Simulation summary

crystal; space group; case; expt.; method; result
monoclinic Si5Ge7; No. 8; 1 GPa; -; HSE06@PBE; computed smallest direct gap 0.781 eV
orthorhombic K2AgVSe4; No. 70; -1% (001) biaxial strain; -; DFT-PBEsol; "strain energy per atom 1.006 meV/atom; average in-plane stress (σxx + σyy)/2 (tensile > 0) -0.553 GPa"
trigonal Ga2AlN3; No. 156; -; Ga2AlN3 (alloy, P63mc): band gap = 4.09 eV (film, photoluminescence peak); DFT-PBE; computed smallest direct gap 2.503 eV
tetragonal Ca2ZrTiO6; No. 123; fixed Sr2ZrTiO6 cell; -; DFT (r2SCAN); computed bandgap 1.96 eV
trigonal Co2NiSi6; No. 164; -1% (0001) biaxial strain; -; DFT-PBEsol; perpendicular strain ε⊥ along the (0001) normal 0.751 %
rhombohedral Cd2OSe; No. 166; -; -; DFT-PBEsol; E_f -0.63 eV per atom
hexagonal K3P; No. 194; -; -; DFT (r2SCAN); volume per atom 35.0 A^3/atom
Sn2Pd3Ge; R-3m; -; -; DFT-PBE; density of electronic states g(E) within roughly 0.2 eV on either side of the Fermi level 0.407 states/eV per atom